formula & symmetry & case & lab value & method & remark & theoretical band gap [eV] \\
\hline
lanthanum orthotantalate & I41/a & under 5 GPa pressure & - & DFT-HSE06 & - & 6.3 \\
Ca2Ga2O5 & Ima2 & +2% biaxial strain in the (001) plane & - & HSEsol & - & 3.5 \\
Ni2CuAl3 & P3m1 & keeping the Ni2AgAl3 lattice & - & HSE03 & - & 0.0 \\
LiCo2Si & Fm-3m & - & - & PBEsol+SOC & - & 0.0 \\
Ag2BiGaS4 & I-42m & - & - & CAM-B3LYP & - & 3.8 \\
ZrRuCoGa & F-43m & - & - & DFT-HSE06 & doubtful & 0.4 \\
Y3Ga3Zn2N2 & R-3m & keeping the Y3Sc3Zn2N2 lattice & - & DFT-PBEsol & - & 0.0 \\
MnPtAu2 & P4/mmm & - & - & DFT-HSE06 & not the ground state & 0.0 \\
powellite (calcium molybdenum oxide) & - & - & band gap 4.5 eV (tetragonal scheelite, single crystal, optical absorption) & AM05 & - & 3.4 \\
GeZrO3 & R3m & - & - & QSGW & doubtful: the step to a band edge, which was taken from another method's bands, may not hold here & 6.2 \\
Cu2ZnGaTe4 & I-4 & -0.5% uniaxial strain along [100] & - & DFT-HSE06 & - & 0.0 \\
ordered Mg0.2Zn0.8S0.2Se0.8 & R3m & - & - & GW (G0W0 from r²SCAN) & - & 2.9 \\